Calculations on NaLuS2 in R-3m (+3% biaxial strain in the (0001) plane) with r²SCAN yield a calculated band gap of 2.84 eV.
With GGA-PBEsol, we obtain for orthorhombic Pd4Ba4TeSe3 in No. 44 a volume of 25.5 Å³ per atom.
With r2SCAN+SOC, we obtain for rhombohedral TlLi2AsI6 in No. 148 (under uniaxial strain of +2% in the [0001] direction) a volume of 38.4 Å³ per atom.
With r2SCAN+SOC, we obtain for NaGaIn2Cl6 in R-3 an energy of formation of -1.32 eV per atom.
Calculations on triclinic Hg3CdZn2O6 in No. 1 with HSE yield a volume of 15.2 Å³ per atom.
With r²SCAN, we obtain for 3R β-CuCNS in No. 160 a volume of 17.0 Å³ per atom. When CuCNS (Pbca) is measured, the volume is 16.53 Å³/atom (diffraction).
With HSE, we obtain for ScHf2Ir3 in P4/mmm a bulk modulus of 196 GPa.
Calculations on monoclinic SbNO in No. 9 with HSE yield a lowest optical phonon at the zone centre (negative if imaginary) of 123.7 cm⁻¹.
With HSE, we obtain for orthorhombic Zn3MgNa2Rb2As4 in No. 42 (at 4.5 GPa) a volume of 22.3 Å³ per atom.
Calculations on tetragonal NbTl2RbSe4 in No. 121 (at 2 GPa) with TM yield a calculated smallest direct gap of 1.654 eV.
With optB88-vdW, we obtain for trigonal CuNiCo in No. 156 a volume of 11.1 Å³ per atom.
Calculations on tetragonal Ga4Al2Ca in No. 139 with r2SCAN+SOC yield an energy of formation of -0.15 eV per atom.
With HSEsol+SOC, we obtain for monoclinic NiTiSi4 in No. 12 a density of states within about 0.4 eV of the Fermi level of 0.257 states/eV per atom.
Calculations on orthorhombic Zn3CdSe3Te in No. 25 (under uniaxial strain of -1.2% in the [010] direction) with HSE yield a lowest optical phonon at the zone centre (negative if imaginary) of 46.93 cm⁻¹.
Calculations on SrMgZnGa2 in I-4m2 (at 2 GPa) with r2SCAN+D3(BJ) yield a volume of 20.7 Å³ per atom.
Calculations on GaBAs2 in P-4m2 (at 9 GPa) with r²SCAN yield a lattice constant a of 3.562 Å, a lattice constant c of 5.242 Å, a density of 5.751 g/cm³, a mean distance to the nearest neighbour of 2.159 Å, a shortest distance from B to its first shell of neighbours of 2.102 Å and a longest distance from B to its first shell of neighbours of 2.102 Å.
With GGA-PBEsol, we obtain for orthorhombic InYO3 in No. 33 a hole mass (harmonic mean over directions) of 1.520 m_e, a shear modulus (Hill average) of 57.33 GPa, a Young's modulus (Hill average) of 152.5 GPa, a Poisson's ratio (Hill average) of 0.330 and a longitudinal speed of sound in a polycrystal of 5.912 km/s.
With r²SCAN, we obtain for trigonal Cd4Zn2SeTe5 in No. 156 (biaxial ε∥ = -1.5%, (0001) plane) (remark: without LO-TO splitting) a top optical phonon of 218 cm⁻¹.
With GGA-PBEsol, we obtain for monoclinic SrTeF6 in No. 12 (remark: without LO-TO splitting) a top optical phonon of 553 cm⁻¹.
Calculations on orthorhombic CoSi in No. 71 with r²SCAN yield a volume of 11.5 Å³ per atom.
Calculations on trigonal Ag2Ni3Mg in No. 164 with PET-OMat-S (machine-learned potential) yield a bulk modulus of 121 GPa.
Calculations on trigonal Ta3Ti3C4Si2 in No. 156 with r²SCAN yield a volume of 12.4 Å³ per atom.
With GGA-PBEsol, we obtain for rhombohedral CrHgF6 in No. 148 a lowest optical phonon at the zone centre (negative if imaginary) of 94.99 cm⁻¹.
Calculations on orthorhombic NiIrWV in No. 47 with HSE12 yield a density of states within about 0.2 eV of the Fermi level of 0.335 states/eV per atom and a mean Fermi velocity of 7.260 10⁵ m/s.